DFT results

We ran r2SCAN on trigonal Sc2AlF9 (P-3m1) and found that its cell parameter a is 5.485 Å, its unit-cell edge length c is 6.750 Å, its theoretical density is 2.719 g/cc, its avg. NN distance rNN is 1.888 Å, its smallest first-neighbour distance of fluorine is 1.808 Å and its longest F bond length in the first coordination shell is 2.021 Å.
We ran r2SCAN on tetragonal MgZnO2 (P-4m2) (-1% biaxial strain in the (001) plane) and found that its cell parameter a is 3.198 Å, its unit-cell edge length c is 9.206 Å, its theoretical density is 4.293 g/cc, its avg. NN distance rNN is 1.965 Å, its smallest first-neighbour distance of oxygen is 1.957 Å and its longest O bond length in the first coordination shell is 1.979 Å.
We ran r2SCAN on trigonal Sn7Ge4Si (P3m1) and found that its cell parameter a is 4.373 Å, its unit-cell edge length c is 21.52 Å, its theoretical density is 5.356 g/cc, its avg. NN distance rNN is 2.660 Å, its smallest first-neighbour distance of tin is 2.615 Å and its longest Sn bond length in the first coordination shell is 2.810 Å.
Experiment gives unstrained WS2 (3R, R3m) a density of 7.73 g/cm³. Experiment gives unstrained WS2 (rhombohedral, R3m) a = 3.162, c = 18.5 Å. When rhombohedral tungsten disulfide (+1.2% uniaxial strain along [11-20]) is calculated with rev-vdW-DF2, the cell parameter a is 3.177 Å, the unit-cell edge length c is 18.49 Å, the theoretical density is 7.588 g/cc, the avg. NN distance rNN is 2.414 Å, the smallest first-neighbour distance of tungsten is 2.413 Å and the longest W bond length in the first coordination shell is 2.424 Å.
When trigonal GaAl2As3 (P3m1) is calculated with PBEsol, the cell parameter a is 4.022 Å, the unit-cell edge length c is 9.846 Å, the theoretical density is 4.195 g/cc, the avg. NN distance rNN is 2.461 Å, the smallest first-neighbour distance of gallium is 2.465 Å and the longest Ga bond length in the first coordination shell is 2.466 Å.
When monoclinic InGaAlAs3 (Cc) is calculated with HSE06, the cell parameter a is 7.124 Å, the length of lattice vector b is 12.35 Å, the unit-cell edge length c is 7.121 Å, the theoretical density is 4.903 g/cc, the avg. NN distance rNN is 2.484 Å and the interaxial angle β in the conventional cell is 109.4 degrees.
When GeN2 (Pa-3) is measured, a = 4.67 Å. When pyrite-type GeN2 (Pa-3) is calculated with PBEsol, the cell parameter a is 4.687 Å, the theoretical density is 6.493 g/cc, the avg. NN distance rNN is 1.630 Å and the average distance between each N atom and its closest neighbour is 1.436 Å.
When RbO2Cl (Cmcm) is calculated with r2SCAN, the cell parameter a is 6.349 Å, the length of lattice vector b is 6.463 Å, the unit-cell edge length c is 7.814 Å, the theoretical density is 3.168 g/cc, the avg. NN distance rNN is 1.918 Å and the smallest first-neighbour distance of chlorine is 1.573 Å.
In the lab, Ca3NSb (Pm-3m) at ambient pressure shows a = 4.854 Å (powder X-ray diffraction). When cubic Ca3NSb (Pm-3m) (at 4.5 GPa) is calculated with PBEsol, the cell parameter a is 4.701 Å, the theoretical density is 4.091 g/cc, the avg. NN distance rNN is 2.545 Å, the smallest first-neighbour distance of calcium is 2.351 Å, the longest Ca bond length in the first coordination shell is 2.351 Å and the relative volume change is -6.116 %.
When monoclinic HfZrS3Se (Pm) (+1% uniaxial strain along [001]) is calculated with HSE06+D3, the cell parameter a is 6.100 Å, the length of lattice vector b is 3.664 Å, the unit-cell edge length c is 6.409 Å, the theoretical density is 5.157 g/cc, the avg. NN distance rNN is 2.559 Å and the smallest first-neighbour distance of sulfur is 2.527 Å.
We ran r2SCAN on rhombohedral TaWMoC3 (R3) and found that its cell parameter a is 5.113 Å, its unit-cell edge length c is 8.531 Å, its theoretical density is 12.82 g/cc and its avg. NN distance rNN is 2.206 Å.
As measured, Fe3Ge (Fm-3m) has a = 5.77 Å (nanostructure, HAADF-STEM). We ran r2SCAN on D03 Fe3Ge (-2.4% uniaxial strain along [111]) and found that its cell parameter a is 5.736 Å, its theoretical density is 8.459 g/cc, its avg. NN distance rNN is 2.429 Å, its smallest first-neighbour distance of iron is 2.427 Å, its longest Fe bond length in the first coordination shell is 2.502 Å and its mean transverse normal strain is 0.757 %.
When hexagonal ZrTaNb4N6 (P-6m2) is calculated with r2SCAN, the cell parameter a is 2.995 Å, the unit-cell edge length c is 16.75 Å, the theoretical density is 9.290 g/cc and the avg. NN distance rNN is 2.208 Å.
When monoclinic LuO2 (C2/m) is calculated with r2SCAN, the cell parameter a is 6.761 Å, the length of lattice vector b is 3.577 Å, the unit-cell edge length c is 6.036 Å, the theoretical density is 9.466 g/cc, the avg. NN distance rNN is 1.958 Å and the average distance from Lu to its 7 nearest neighbors is 2.276 Å.
When tetragonal HfCoPt2 (P4/mmm) is calculated with r2SCAN, the cell parameter a is 3.909 Å, the unit-cell edge length c is 3.944 Å, the theoretical density is 17.29 g/cc, the avg. NN distance rNN is 2.764 Å and the average distance from Co to its 12 nearest neighbors is 2.772 Å.
We ran r2SCAN on tetragonal MoNiCu2 (P4mm) and found that its cell parameter a is 2.597 Å, its unit-cell edge length c is 7.242 Å, its theoretical density is 9.580 g/cc and its avg. NN distance rNN is 2.516 Å.
We ran PBEsol on tetragonal Pt4NiAu (P4/mmm) and found that its cell parameter a is 2.762 Å, its unit-cell edge length c is 11.49 Å, its theoretical density is 19.64 g/cc and its avg. NN distance rNN is 2.669 Å.
When monoclinic CsLi2Cl2I (P21/m) is calculated with r2SCAN, the cell parameter a is 7.652 Å, the length of lattice vector b is 6.045 Å, the unit-cell edge length c is 8.586 Å, the theoretical density is 3.006 g/cc, the avg. NN distance rNN is 2.568 Å and the interaxial angle β in the conventional cell is 106.6 degrees.
We ran r2SCAN on orthorhombic CaMgAl (Imma) and found that its cell parameter a is 5.906 Å, its length of lattice vector b is 5.953 Å, its unit-cell edge length c is 8.293 Å, its theoretical density is 2.081 g/cc and its avg. NN distance rNN is 3.102 Å.
When orthorhombic RuWO5 (Amm2) is calculated with r2SCAN, the cell parameter a is 3.728 Å, the length of lattice vector b is 3.913 Å, the unit-cell edge length c is 12.32 Å, the theoretical density is 6.740 g/cc and the avg. NN distance rNN is 1.876 Å.
We ran r2SCAN on Ba3InO (Pm-3m) and found that its cell parameter a is 5.504 Å, its theoretical density is 5.405 g/cc and its avg. NN distance rNN is 2.980 Å.
When orthorhombic CdZn3O4 (Amm2) is calculated with r2SCAN, the cell parameter a is 3.306 Å, the length of lattice vector b is 7.843 Å, the unit-cell edge length c is 8.267 Å, the theoretical density is 5.771 g/cc and the avg. NN distance rNN is 1.980 Å.
In the lab, RaF2 (Fm-3m) shows a = 6.368 Å (fluorite type) and a density of 6.74 g/cm³ (CaF2 type, X-ray diffraction). We ran HSE06 on RaF2 (Fm-3m) and found that its cell parameter a is 6.400 Å, its theoretical density is 6.689 g/cc, its avg. NN distance rNN is 2.771 Å and its average distance from Ra to its 8 nearest neighbors is 2.771 Å.
We ran r2SCAN on CaRuPb2O6 (R-3) and found that its cell parameter a is 5.935 Å, its unit-cell edge length c is 13.55 Å, its theoretical density is 7.854 g/cc and its avg. NN distance rNN is 2.075 Å.
When monoclinic KGaSe2 (C2/c) is calculated with r2SCAN, the cell parameter a is 8.440 Å, the length of lattice vector b is 10.71 Å, the unit-cell edge length c is 6.297 Å, the theoretical density is 3.654 g/cc, the avg. NN distance rNN is 2.651 Å and the interaxial angle β in the conventional cell is 121.6 degrees.
We ran r2SCAN on tetragonal SrGaInS4 (P4/nbm) and found that its cell parameter a is 7.488 Å, its unit-cell edge length c is 6.206 Å, its theoretical density is 3.821 g/cc and its avg. NN distance rNN is 2.474 Å.
When YHfAg (P21/m) is calculated with r2SCAN, the cell parameter a is 3.424 Å, the length of lattice vector b is 5.107 Å, the unit-cell edge length c is 8.180 Å, the theoretical density is 8.911 g/cc, the avg. NN distance rNN is 2.960 Å and the average distance from Y to its 12 nearest neighbors is 3.267 Å.
We ran r2SCAN on orthorhombic Ir2In2B (Immm) (at 1.5 GPa) and found that its cell parameter a is 3.306 Å, its length of lattice vector b is 5.584 Å, its unit-cell edge length c is 8.560 Å, its theoretical density is 13.13 g/cc, its avg. NN distance rNN is 2.398 Å and its smallest first-neighbour distance of iridium is 2.118 Å.
We ran r2SCAN on NaHgSbS4 (I-4) and found that its cell parameter a is 6.545 Å, its unit-cell edge length c is 9.638 Å, its theoretical density is 3.810 g/cc and its avg. NN distance rNN is 2.441 Å.
We ran r²SCAN+D3(BJ) on monoclinic Nb4C2SeSTe2 (Cm) (+1.5% biaxial strain in the (100) plane) and found that its cell parameter a is 19.30 Å, its length of lattice vector b is 3.400 Å, its unit-cell edge length c is 5.880 Å, its theoretical density is 6.886 g/cc, its avg. NN distance rNN is 2.429 Å and its smallest first-neighbour distance of selenium is 2.619 Å.
In experiments on Ag3Sb (Pmmn), a = 4.85, b = 5.99, c = 5.24 Å (diffraction, on the paper's own axes). In experiments on Ag3Sb (dyscrasite), the density is 9.74 g/cm³ (given as specific gravity). When orthorhombic Ag3Sb (Pmmn) is calculated with r2SCAN, the cell parameter a is 4.885 Å, the length of lattice vector b is 5.989 Å, the unit-cell edge length c is 5.323 Å, the theoretical density is 9.498 g/cc and the avg. NN distance rNN is 2.954 Å.
We ran r²SCAN+D3(BJ) on trigonal HfSSe (P3m1) and found that its cell parameter a is 3.681 Å, its unit-cell edge length c is 6.037 Å, its theoretical density is 6.785 g/cc, its avg. NN distance rNN is 2.577 Å, its smallest first-neighbour distance of selenium is 2.662 Å and its longest Se bond length in the first coordination shell is 2.662 Å.